crystal & symmetry & case & method & result & measured \\
\hline
PbCdSnSe3 & P3m1 & - & PET-OMAD-S (machine-learned potential) & lowest optical phonon at the zone centre (negative if imaginary) 51.80 cm⁻¹ & - \\
ordered ScTe$_{0.5}$Se$_{0.5}$ & P6$_3$/mmc & - & PBEsol+SOC & density of states within about 0.2 eV of the Fermi level 0.408 states/eV per atom & - \\
Ag$_3$Nb$_8$Pd & C2/m & - & DFT (PBEsol) & bulk modulus 174 GPa & - \\
Al$_2$CoCu & P4/mmm & - & PBEsol+DMFT & largest lasting moment of a d shell in the paramagnet 0.270 μB; largest instantaneous moment of a d shell 1.331 μB; mass enhancement of the quasiparticles 1.426 & - \\
GaInP$_3$Y & P6$_3$mc & - & r²SCAN+rVV10 & volume 25 Å³ per atom & - \\
BaAu2SiTe3Se & Cm & - & HSE06 hybrid DFT & calculated smallest direct gap 1.280 eV; hole mass (harmonic mean over directions) 0.423 m_e & - \\
α-Zr & - & - & rev-vdW-DF2 & volume 23 Å³ per atom & volume = 23.28 Å³/atom (diffraction) \\
HfLu$_3$Pd$_4$ & Cm & [001] axis strained uniaxially by +1.6% & r2SCAN meta-GGA & lattice constant a 7.040 Å; lattice constant b 8.939 Å; lattice constant c 5.459 Å; density 11.60 g/cm³; mean distance to the nearest neighbour 2.795 Å; shortest distance from Lu to its first shell of neighbours 2.794 Å & - \\
ordered KBa$_{0.5}$Sr$_{0.5}$I$_3$ & R3 & -1.5% (0001) biaxial strain & PET-MAD-S 1.6 (machine-learned potential) & volume 50 Å³ per atom & - \\
Br$_6$CdGe & R-3 & - & r2SCAN meta-GGA & energy of formation -0.8 eV per atom & - \\
CaMg$_5$Se$_6$ & C2/m & +0.5% (100) biaxial strain & DFT (PBEsol) & volume 21 Å³ per atom & - \\
C$_2$LiS$_2$ & C2/m & - & MACE-MPA-0 (machine-learned potential) & lowest optical phonon at the zone centre (negative if imaginary) 48.44 cm⁻¹ & - \\